With HSE06, we obtain for orthorhombic iron disulfide (under biaxial strain of +1.5% in the (001) plane, other dimensions fixed) a computed band gap of 2.27 eV.

With PBEsol, we obtain for MgPt6Cu (Fm-3m) a volume of 14.6 Å³ per atom.

With r2SCAN+D3(BJ), we obtain for BeZnI4 (I222) a formation energy of -0.88 eV per atom.

With r²SCAN, we obtain for orthorhombic Mo3AlGa2Sb3 (Fmm2) ((100) biaxial strain, ε = -2.4%) (remark: without LO-TO splitting) a highest zone-center phonon frequency of 356 cm⁻¹.

Calculations on trigonal La3Te2S (P-3m1) with HSE06 yield a computed band gap of 0.00 eV.

When Si (Ia-3) is measured, the volume is 18.26 Å³/atom (diffraction). Calculations on silicon-III with PBEsol yield a volume of 18.0 Å³ per atom.

With HSE03, we obtain for rhombohedral NaSbTe2 (R3m) a volume of 32.1 Å³ per atom.

With vdW-DF-C09, we obtain for tetragonal TaVIr6Al4 (I4/mmm) a volume of 14.0 Å³ per atom.

With r2SCAN+rVV10, we obtain for trigonal PtTi2S3Se3 (P3m1) a density of 5.537 g/cm³, a mean distance to the nearest neighbour of 2.456 Å, a lattice constant a of 3.532 Å, a lattice constant c of 17.32 Å and a mean distance from the Ti site to its 6 nearest neighbours of 2.498 Å.

Calculations on AuBi3O6 (P2/m) with LDA (remark: doubtful) yield a hole mass (harmonic mean over directions) of 1.324 m_e.

In experiments on NiO (Fm-3m), the ordered moment is 1.93 μB (for Ni). With LDA+U, we obtain for rock salt nickel oxide (remark: not the ground state) a largest spin moment on one atom of 1.779 μB.

With PBEsol, we obtain for rhombohedral MgZr2C (R-3m) (lattice parameters set to MgTi2C values) a computed band gap of 0.00 eV.